First-principles data

## rock-salt ScSb, -1% strain applied along the [001] axis
LDA results
N(E) within ~0.2 eV of EF: 0.187 states/eV per atom
mean Fermi velocity ⟨vF⟩: 6.999 10⁵ m/s
total energy per atom referenced to zero strain: 1.431 meV atom⁻¹
uniaxial tensile stress (negative in compression): -1.865 GPa

## SiC (P-6m2)
r²SCAN results
compression modulus: 205 GPa
experimental value: SiC (phase not stated): bulk modulus = 224 GPa

## cubic BaPbO3
GGA-PBEsol results
cell parameter a: 4.285 angstrom
ρ_calc: 8.287 g/cc
mean nearest-neighbour (NN) spacing: 2.320 angstrom
experimental value: a = 4.273 Å (cubic perovskite), density = 8.3 g/cm³ (perovskite)

## Y2C2IBr, sheet, +3% uniaxial strain in its plane, at right angles to a shortest lattice vector
LDA results
remark: doubtful
work function: 4.93 eV

## KMgYN2 (P-4m2), pressure: 1 GPa
LDA results
atomic volume: 20.1 Å3/atom

## WMoS4 (P-3m1)
LDA results
calculated minimum direct band gap: 1.478 eV
experimental value: WMoS4 (alloy, P63/mmc): smallest direct gap = 1.85 eV (photoluminescence)

## Pb3GeSSe2Te, sheet, +1.5% uniaxial strain along a shortest lattice vector
GGA-PBEsol results
directionally averaged hole effective mass (harmonic mean): 0.262 m_e

## V2SSe3, ultrathin sheet
GGA-PBEsol results
mean nearest-neighbour (NN) spacing: 2.398 angstrom
thickness between the outermost atoms: 3.248 angstrom
cell parameter a: 3.234 angstrom
unit-cell edge length b: 5.600 angstrom
mean bond length between the V site and its 6 nearest neighbours: 2.437 angstrom

## MoSSe, ultrathin sheet
PET-OMAD-S (machine-learned potential) results
frequency of the lowest Γ-point optical mode (negative values denote imaginary frequencies): 201.2 cm^-1

## rock-salt SrO, pressure: 5 GPa
r²SCAN results
atomic volume: 16.5 Å3/atom
experimental value: SrO (Fm-3m) at ambient pressure: volume = 14.99 Å³/atom (diffraction)

## Fe3PtNi8 (Pmmm), +1.5% isotropic strain within the (100) plane
GGA-PBEsol results
atomic volume: 11.2 Å3/atom

## ScInGa2O6 (R3)
GGA-PBEsol results
atomic volume: 10.8 Å3/atom

## CrTiTaN3 (P3m1)
PET-OMat-S (machine-learned potential) results
formation enthalpy: -1.05 eV/atom

## H2TeO4 (P212121)
rev-vdW-DF2 results
atomic volume: 11.3 Å3/atom

## Al2AsSb (P3m1), +1.5% strain applied along the [1-100] axis
GGA-PBE results
remark: without LO-TO splitting
highest phonon wavenumber at q = 0 (without LO–TO splitting): 342 cm^-1

## ZrPtSe4 (P2/m), at 1 GPa
rev-vdW-DF2 results
calculated band-gap energy: 0.00 eV